First-principles data

According to optB86b-vdW, SnPb2MgS4 (P2/m, No. 10) (remark: doubtful: it includes the strain energy of another functional's geometry) has a formation energy from the elements of -0.9 eV per atom.
According to r2SCAN meta-GGA, copper selenophosphate (I-42m, No. 121) has a formation energy from the elements of -0.2 eV per atom.
According to DFT (PBEsol), Ge2Sn4SiC (Amm2, No. 38) has a formation energy from the elements of 0.4 eV per atom.
According to PET-MAD-S 1.6 (machine-learned potential), Al3CuMg3Ge2 (P-62m, No. 189) has a formation energy from the elements of -0.2 eV per atom.
According to r2SCAN+SOC, Ge4Si (R3m, No. 160) has a formation energy from the elements of 0.0 eV per atom.
According to r2SCAN meta-GGA, Al4Ti2Y (I4/mmm, No. 139) has a formation energy from the elements of -0.5 eV per atom.
At the MS-PBEl level, Ni2CoCr (P4/mmm, No. 123) shows a formation energy from the elements of 0.1 eV per atom.
At the r2SCAN+rVV10 level, 2H-molybdenum ditelluride (P63/mmc, No. 194) shows a formation energy from the elements of -0.3 eV per atom. Measurements on MoTe2 (P21/m) find a formation enthalpy of -84 kJ/mol (powder, 298.15 K, quoted from O'Hare and Hope).
At the DFT-LDA level, molybdenum phosphide (Fm-3m, No. 225) shows a formation energy from the elements of -0.1 eV per atom.
At the r2SCAN meta-GGA level, LiRb5SOTe (P4mm, No. 99) shows a formation energy from the elements of -1.2 eV per atom.
At the LAK level, ZnPbTe2 (P-4m2, No. 115) (remark: doubtful: it includes the strain energy of another functional's geometry) shows a formation energy from the elements of -0.4 eV per atom.
According to rev-vdW-DF2, Cd5SeTe4 (R3m, No. 160) (remark: doubtful: it includes the strain energy of another functional's geometry) has a formation energy from the elements of -0.4 eV per atom.
At the DFT (PBEsol) level, SnCdS2 (P4/mmm, No. 123) shows a formation energy from the elements of -0.5 eV per atom.
According to LAK, Al5Cu4Rh (P4/mmm, No. 123) has a formation energy from the elements of -0.4 eV per atom.
According to PET-MAD-S 1.6 (machine-learned potential), CdMgF4 (I41md, No. 109) has a formation energy from the elements of -3.1 eV per atom.
According to PET-MAD-S 1.6 (machine-learned potential), Pd2ScMg2 (C2/m, No. 12) has a formation energy from the elements of -0.6 eV per atom.
According to BLYP, Rb2MgSiTe4 (I-42m) has a formation energy from the elements of -0.8 eV per atom.
At the r2SCAN meta-GGA level, LuAgO (P4/nmm) shows a formation energy from the elements of -2.2 eV per atom.
At the WC level, AlGa4P4As (Imm2, No. 44) (remark: doubtful: it includes the strain energy of another functional's geometry) shows a formation energy from the elements of -0.4 eV per atom.
According to r2SCAN meta-GGA, NbTaC2 (Pmmn, No. 59) has a formation energy from the elements of -0.7 eV per atom.
At the MS-B86bl level, TaMo3Se6Te2 (P2/m, No. 10) (remark: doubtful: it includes the strain energy of another functional's geometry) shows a formation energy from the elements of -0.3 eV per atom.
At the rVV10 level, GaInTi2 (P4/mmm, No. 123) shows a formation energy from the elements of -0.3 eV per atom.
According to PET-MAD-S 1.6 (machine-learned potential), HgBaPH (P4/nmm, No. 129) has a formation energy from the elements of -0.5 eV per atom.
According to AM05, Ag2PdPt5 (Amm2) has a formation energy from the elements of 0.1 eV per atom.